With r2SCAN+D4, we obtain for SbSeBr (Pnma, #62) a volume of 29.4 Å³ per atom. With DFT-r2SCAN, we obtain for FeBeSi (P3212) a volume of 9.6 Å³ per atom. With DFT-r2SCAN, we obtain for BaNi3As3 (Pm-3, #200) a volume of 19.3 Å³ per atom. Experimentally, CsVBr3 (P63/mmc) has a volume of 31.36 Å³/atom (diffraction). Calculations on CsVBr3 (Pm-3m) with r2SCAN+rVV10 yield a volume of 29.9 Å³ per atom. Calculations on Mg3Ni4Bi3 (P3m1, #156) with DFT-r2SCAN yield a volume of 18.2 Å³ per atom. Calculations on NaMnFeO4 (P-1, #2) with r2SCAN+U yield a volume of 11.8 Å³ per atom. With DFT-r2SCAN, we obtain for Na2Pb2O3 (I213, #199) a volume of 17.3 Å³ per atom. With DFT-r2SCAN, we obtain for CaBe(OH)4 (Cc) a volume of 8.2 Å³ per atom. With DFT-r2SCAN, we obtain for ZrRuB (P-62m) a volume of 13.3 Å³ per atom. Calculations on V5Pd (C2/m) with DFT-PBE yield a volume of 13.7 Å³ per atom. Experimentally, RbBiF6 (R-3) has a volume of 16.93 Å³/atom (diffraction). Calculations on RbBiF6 (Fm-3m, #225) with DFT-r2SCAN yield a volume of 27.5 Å³ per atom. With r2SCAN+rVV10, we obtain for CsVF6 (F-43m, #216) a volume of 21.6 Å³ per atom. With DFT-HSE06, we obtain for BaCaPb (Pnma) a volume of 39.2 Å³ per atom. With DFT-r2SCAN, we obtain for Lu3NiAl5 (P-62m, #189) a volume of 18.8 Å³ per atom. With DFT-HSE06, we obtain for K2YCuSe3 (P21/m, #11) a volume of 28.7 Å³ per atom. Calculations on SrGdBi (I4/mmm) with r2SCAN+rVV10 yield a volume of 34.5 Å³ per atom. With DFT-r2SCAN, we obtain for K2Ag4O3 (Imma) a volume of 20.9 Å³ per atom. With r2SCAN+rVV10, we obtain for K3BF6 (Fm-3m, #225) a volume of 13.5 Å³ per atom. With DFT-PBE, we obtain for Sr2TeO5 (C2/m, #12) a volume of 14.3 Å³ per atom. Calculations on Mn2OSe (I-42d) with BEEF-vdW yield a volume of 18.0 Å³ per atom. With DFT-HSE06, we obtain for Tl2MnPdF6 (P4/mmm, #123) a volume of 15.9 Å³ per atom. Calculations on ZrOSe (P-3m1, #164) with HSE06+D3 yield a volume of 17.9 Å³ per atom. Calculations on MgAlPS (Pca21) with DFT-r2SCAN yield a volume of 21.6 Å³ per atom. In the lab, TlCl (Pm-3m) shows a volume of 29.68 Å³/atom (diffraction). With r2SCAN+rVV10, we obtain for B2 TlCl a volume of 27.3 Å³ per atom. With DFT-r2SCAN, we obtain for Ruddlesden-Popper SrLa2Al2O7 (I4/mmm, #139) a volume of 12.1 Å³ per atom. Calculations on Ca2LuVO6 (P21/c) with DFT-r2SCAN yield a volume of 12.0 Å³ per atom. Calculations on Tl3Fe2Cl9 (P63mc, #186) with r2SCAN+U+rVV10 yield a volume of 24.5 Å³ per atom. With DFT-PBE, we obtain for K2PdBi2 (Cmcm) a volume of 35.6 Å³ per atom. With HSEsol, we obtain for RbCdSb (P63/mmc, #194) a volume of 36.4 Å³ per atom. With r2SCAN+rVV10, we obtain for Na2Sr2NF3 (R-3m) a volume of 15.5 Å³ per atom. With DFT-r2SCAN, we obtain for SrCo3Ga2 (P6/mmm, #191) (NM calculation) a volume of 15.3 Å³ per atom. As measured, ThS (Fm-3m) has a volume of 22.93 Å³/atom (diffraction). With DFT-PBE, we obtain for ThS (Fm-3m) a volume of 23.4 Å³ per atom.